Computed values

We ran r2SCAN on Nb4Pt (space group R-3m, No. 166) and found that its density is 10.87 g/cm³, its mean distance to the nearest neighbour is 2.770 Å, its lattice constant a is 4.630 Å, its lattice constant c is 13.99 Å and its mean distance from Nb to its 14 nearest neighbours is 3.009 Å. When Hf2NiCu3AlGa (space group P3m1) (1 + 1 superlattice) is calculated with r2SCAN, the density is 9.947 g/cm³, the mean distance to the nearest neighbour is 2.518 Å, the lattice constant a is 4.140 Å, the lattice constant c is 7.908 Å, the mean distance from Al to its 6 nearest neighbours is 2.490 Å and the mean distance from Ga to its 6 nearest neighbours is 2.488 Å. When Ta3Nb3Zn2 (space group R-3, No. 148) (2/2 superlattice) is calculated with r2SCAN, the density is 11.59 g/cm³, the mean distance to the nearest neighbour is 2.611 Å, the lattice constant a is 7.271 Å, the lattice constant c is 17.88 Å, the mean distance from Ta to its 14 nearest neighbours is 2.992 Å and the mean distance from Nb to its 14 nearest neighbours is 2.992 Å. When Cd2SeS (space group P3m1, No. 156) (1/1 superlattice) is calculated with HSE06, the density is 5.119 g/cm³, the mean distance to the nearest neighbour is 2.580 Å, the lattice constant a is 4.257 Å, the lattice constant c is 6.942 Å, the mean distance from Se to its 4 nearest neighbours is 2.642 Å and the mean distance from S to its 4 nearest neighbours is 2.571 Å. We ran r2SCAN+D3(BJ) on 3R-TaS2 (space group R3m) and found that its density is 6.988 g/cm³, its mean distance to the nearest neighbour is 2.465 Å, its lattice constant a is 3.319 Å, its lattice constant c is 18.31 Å and its mean distance from Ta to its 6 nearest neighbours is 2.466 Å. In experiments on it, a = 3.32, c = 17.94 Å (3-layer polytype, powder X-ray diffraction). In experiments on TaS2 (hexagonal, P63/mmc), the density is 6.86 g/cm³. When Cs2SnGeCl2Br4 (space group Cm, No. 8) (2/2 superlattice) is calculated with PBEsol (remark: doubtful: differences from other cells or methods may come from unequal k-meshes, smearings or other settings), the density is 3.960 g/cm³, the mean distance to the nearest neighbour is 2.851 Å, the lattice constant a is 8.142 Å, the lattice constant b is 8.042 Å, the lattice constant c is 21.71 Å and the β of the conventional cell is 90.23 °. When KGaS2 (space group C2) is calculated with r2SCAN, the density is 2.342 g/cm³, the mean distance to the nearest neighbour is 2.497 Å, the lattice constant a is 12.05 Å, the lattice constant b is 6.994 Å, the lattice constant c is 5.986 Å and the β of the conventional cell is 103.6 °. When Nb5V5Cr2 (space group Pmma, No. 51) (2/2 superlattice) is calculated with r2SCAN, the density is 7.620 g/cm³, the mean distance to the nearest neighbour is 2.542 Å, the lattice constant a is 13.30 Å, the lattice constant b is 3.113 Å, the lattice constant c is 8.668 Å and the mean distance from V to its 8 nearest neighbours is 2.639 Å. We ran PBEsol on Er2B3C2 (space group Cmmm, No. 65) and found that its density is 8.021 g/cm³, its mean distance to the nearest neighbour is 1.759 Å, its lattice constant a is 3.334 Å, its lattice constant b is 13.61 Å, its lattice constant c is 3.567 Å and its mean distance from Er to its 10 nearest neighbours is 2.602 Å. When BaCaAg4 (space group Pmma, No. 51) (2/2 superlattice) is calculated with r2SCAN, the density is 6.366 g/cm³, the mean distance to the nearest neighbour is 2.946 Å, the lattice constant a is 4.821 Å, the lattice constant b is 3.959 Å, the lattice constant c is 16.64 Å and the mean distance from Ba to its 12 nearest neighbours is 3.462 Å. When TaNbAl6 (space group P4/nmm) (2 + 2 superlattice) is calculated with r2SCAN, the density is 5.761 g/cm³, the mean distance to the nearest neighbour is 2.711 Å, the lattice constant a is 3.835 Å, the lattice constant c is 17.08 Å, the mean distance from Ta to its 12 nearest neighbours is 2.813 Å and the mean distance from Nb to its 12 nearest neighbours is 2.821 Å. When WMoAsPBr2 (space group P3m1, No. 156) (2/2 superlattice) is calculated with r2SCAN+D3(BJ), the density is 7.642 g/cm³, the mean distance to the nearest neighbour is 2.529 Å, the lattice constant a is 3.254 Å, the lattice constant c is 25.86 Å, the mean distance from As to its 3 nearest neighbours is 2.542 Å and the mean distance from P to its 3 nearest neighbours is 2.448 Å. We ran r2SCAN on La2PdPtGe4 (space group C2/m) (2 + 2 superlattice) and found that its density is 8.539 g/cm³, its mean distance to the nearest neighbour is 2.693 Å, its lattice constant a is 17.36 Å, its lattice constant b is 4.407 Å, its lattice constant c is 8.846 Å and its β of the conventional cell is 90.02 °. When TaMoRh2 (space group P4/mmm, No. 123) (4/4 superlattice) is calculated with r2SCAN, the density is 13.28 g/cm³, the mean distance to the nearest neighbour is 2.754 Å, the lattice constant a is 2.792 Å, the lattice constant c is 30.97 Å, the mean distance from Ta to its 12 nearest neighbours is 2.788 Å and the mean distance from Mo to its 12 nearest neighbours is 2.760 Å. We ran PBEsol on TiMn2B (space group Cmcm, No. 63) and found that its density is 6.803 g/cm³, its mean distance to the nearest neighbour is 2.147 Å, its lattice constant a is 2.898 Å, its lattice constant b is 8.650 Å, its lattice constant c is 6.565 Å and its mean distance from Ti to its 15 nearest neighbours is 2.644 Å. When LaAuO3 (space group Ama2, No. 40) is calculated with r2SCAN, the density is 8.424 g/cm³, the mean distance to the nearest neighbour is 2.084 Å, the lattice constant a is 5.709 Å, the lattice constant b is 13.15 Å, the lattice constant c is 4.030 Å and the mean distance from Au to its 4 nearest neighbours is 2.003 Å. When Cr3Sn (space group Pm-3n) is calculated with r2SCAN, the density is 8.475 g/cm³, the mean distance to the nearest neighbour is 2.449 Å, the lattice constant a is 4.757 Å and the mean distance from Cr to its 14 nearest neighbours is 2.764 Å. We ran PBEsol on ZrSnS2Te2 (space group Cc, No. 9) and found that its density is 5.276 g/cm³, its mean distance to the nearest neighbour is 2.651 Å, its lattice constant a is 10.63 Å, its lattice constant b is 11.37 Å, its lattice constant c is 7.536 Å and its β of the conventional cell is 133.0 °. We ran r2SCAN on TiNbAl2 (space group P4/mmm, No. 123) (1/1 superlattice) and found that its density is 4.940 g/cm³, its mean distance to the nearest neighbour is 2.823 Å, its lattice constant a is 2.823 Å, its lattice constant c is 8.214 Å, its mean distance from Ti to its 12 nearest neighbours is 2.835 Å and its mean distance from Nb to its 12 nearest neighbours is 2.866 Å. When Sc6In2CN (space group P4/mmm) (1 + 1 superlattice) is calculated with r2SCAN, the density is 4.765 g/cm³, the mean distance to the nearest neighbour is 2.434 Å, the lattice constant a is 4.507 Å, the lattice constant c is 9.013 Å, the mean distance from N to its 6 nearest neighbours is 2.249 Å and the mean distance from C to its 6 nearest neighbours is 2.258 Å. We ran r2SCAN on LaRu2AsSi (space group I4mm) and found that its density is 8.106 g/cm³, its mean distance to the nearest neighbour is 2.565 Å, its lattice constant a is 4.223 Å, its lattice constant c is 10.20 Å and its mean distance from Ru to its 4 nearest neighbours is 2.408 Å. We ran r2SCAN on In2GaAlSb2As2 (space group Cm, No. 8) (4/4 superlattice) and found that its density is 5.197 g/cm³, its mean distance to the nearest neighbour is 2.584 Å, its lattice constant a is 14.37 Å, its lattice constant b is 4.337 Å, its lattice constant c is 14.99 Å and its β of the conventional cell is 100.2 °. When ScInTeSe (space group Pm, No. 6) (1/1 superlattice) is calculated with r2SCAN, the density is 5.725 g/cm³, the mean distance to the nearest neighbour is 2.893 Å, the lattice constant a is 7.489 Å, the lattice constant b is 4.027 Å, the lattice constant c is 7.511 Å and the β of the conventional cell is 110.2 °. We ran PBEsol on GdScCu4 (space group Pmma, No. 51) (1/1 superlattice) and found that its density is 7.802 g/cm³, its mean distance to the nearest neighbour is 2.538 Å, its lattice constant a is 6.506 Å, its lattice constant b is 4.201 Å, its lattice constant c is 7.109 Å and its mean distance from Gd to its 16 nearest neighbours is 3.098 Å.